[PBE+D3(BJ)] SiGeO4 (F-43m) (remark: doubtful): harmonic mean of the directional hole effective masses = 1.731 m0
[rev-vdW-DF2] Ti2Te2P, nanosheet, bilayer, one layer rotated by 180°, Te directly above P: vacuum work function = 5.1 eV
[DFT (r2SCAN)] Cd4TeSSe2 (P3m1), superlattice with a 2 + 2 repeat: V/N = 30 A^3/atom
[DFT-LDA] ZrMoN2 (P-6m2): mass density = 8.469 g/cc, avg. NN distance rNN = 2.168 Å, lattice parameter a = 2.966 Å, unit-cell edge length c = 5.540 Å, Zr–neighbour distance averaged over the 6 closest atoms = 2.276 Å
[r²SCAN+D3(BJ)] TaNbW2S4Se4 (Pm), superlattice with a 1 + 1 repeat: V/N = 20 A^3/atom
[DFT (PBE)] NbMo3 (P4/mmm): V/N = 16 A^3/atom
[MACE-MPA-0 (machine-learned potential)] HfZrTi2O8 (P2), superlattice with a 1 + 1 repeat: V/N = 12 A^3/atom
[DFT (PBE)] Y2Ir2MgAl (Pmma), superlattice with a 1 + 1 repeat: formation energy = -0.6 eV atom⁻¹
[LAK] ScInB2O6 (R-3), superlattice with a 1 + 1 repeat: calculated bandgap = 5.1 eV
[DFT-LDA] InGaS2, sheet: calculated direct gap Eg,dir = 1.933 eV
[PET-OMAD-S (machine-learned potential)] Pb2CSn (P-4m2): formation energy = 0.9 eV atom⁻¹
[DFT (r2SCAN)] rhombohedral Sb: V/N = 32 A^3/atom; vs measured: volume = 30.21 Å³/atom (299 K, diffraction)
[DFT (PBE)] TaCo3 (I4/mmm): net spin moment = 0.5 μB per atom
[PBE0] InGaN2 (P3m1): calculated bandgap = 2.1 eV; vs measured: In0.5Ga0.5N (alloy, wurtzite, P63mc): band gap = 1.75 eV (film, 295 K, optical absorption)
[DFT (r2SCAN)] cubic Laves phase HfV2: V/N = 16 A^3/atom; vs measured: volume = 16.54 Å³/atom (diffraction)
[DFT (PBE)] GaAlSb2 (P-4m2): V/N = 30 A^3/atom